Simulation summary

At the HSEsol level, a (110) slab of chalcopyrite copper indium diselenide (film thickness 8.1 Å) shows a calculated band-gap energy of 1.55 eV. In the lab, bulk CuInSe2 (chalcopyrite, I-42d) shows a band gap of 1.01 eV (quoted experimental gap-composition relation).
According to LDA, a (11-20) slab of InGaPAs (space group R3m, #160) (film thickness 8.3 Å) has a calculated band-gap energy of 1.16 eV.
According to PW91, ordered Cs0.75Rb0.25Cl (space group Pm-3m, #221) has a calculated band-gap energy of 4.94 eV.
At the PBEsol level, the (001) surface of In (space group I4/mmm) (6.5 Å film) shows a calculated band-gap energy of 0.00 eV. When bulk In (I4/mmm) is measured, the band gap is 0 eV (a metal, no gap).
According to GW (G0W0@PBE), AlIn2BN4 (space group Cm, #8) has a calculated band-gap energy of 1.17 eV.
According to PW91, the (100) surface of In2AlN3 (space group Cmc21) (5.1 Å film) has a calculated band-gap energy of 0.44 eV.
According to HSE06, the (101) surface of rutile TiO2 (space group P42/mnm) (7.5 Å film) has a calculated band-gap energy of 3.34 eV. When bulk TiO2 (rutile, P42/mnm) is measured, the band gap is 3.0 eV (direct).
At the HSE03 level, a sheet of TlH shows a calculated band-gap energy of 0.20 eV.
According to r²SCAN, a (11-20) slab of ordered Zr0.5Ti0.5N (space group P-6m2, #187) (film thickness 9.2 Å) has a calculated band-gap energy of 0.00 eV.
According to r²SCAN+rVV10, W2TiMoSe8 (space group Pmm2, #25) has a calculated band-gap energy of 0.00 eV.
At the PBEsol level, the (010) surface of Ta2NbN3 (space group Imm2) (4.5 Å film) shows a calculated band-gap energy of 0.00 eV.
According to rSCAN, a (100) slab of Hf4AgIn (space group C2/m, #12) (film thickness 17.5 Å) has a calculated band-gap energy of 0.00 eV.
According to PBEsol, the (10-10) surface of PtVSi (space group P63/mmc) (7.3 Å film) has a calculated band-gap energy of 0.00 eV.
At the LDA level, a (100)-cut slab of TaW (slab thickness of about 11 Å) shows a calculated band-gap energy of 0.00 eV.
According to PBE0@PBE, a (001) slab of rutile germanium dioxide (space group P42/mnm, #136) (film thickness 4.3 Å) has a calculated band-gap energy of 3.00 eV. In experiments on bulk GeO2 (rutile, P42/mnm), the band gap is 4.68 eV.
At the PBE level, the (11-20) surface of CuAl2SiN4 (space group P-6m2) (6.3 Å film) shows a calculated band-gap energy of 0.47 eV.